| Formula | Symmetry | System | Functional | Remark | Result | measured |
|---|---|---|---|---|---|---|
| CsNa2Bi | Pmmn | - | r²SCAN | - | computed largest E$_g$ near the Fermi energy 0.390 eV; computed energy gap between occupied and unoccupied states 0.390 eV | - |
| tetragonal SrTiO$_3$ | - | Na dopant on a Ti site (NaTi), 1 in 8 | OFR2 | doubtful: the moment doesn't fit the electron count, so bands are partly filled on this k-mesh | computed largest E$_g$ near the Fermi energy 2.082 eV; computed energy gap between occupied and unoccupied states 0.000 eV | SrTiO3 (perovskite, I4/mcm): band gap 3.25 eV (single crystal, 8 K, time-gated photoluminescence) |
| CsFe2S3 | C2/m | neutral Cs vacancy, 24-atom cell | HSE06 | doubtful: the run may have ended in a false, metastable or unconverged electronic or spin state | computed largest E$_g$ near the Fermi energy 2.126 eV; computed energy gap between occupied and unoccupied states 0.000 eV; net spin magnetic moment per cell 0.000 μB | - |
| Ga$_2$S$_2$Te | No. 109 | Cl dopant on a Te site (ClTe), 1 in 6 | LDA | - | computed largest E$_g$ near the Fermi energy 1.102 eV; computed energy gap between occupied and unoccupied states 0.000 eV | - |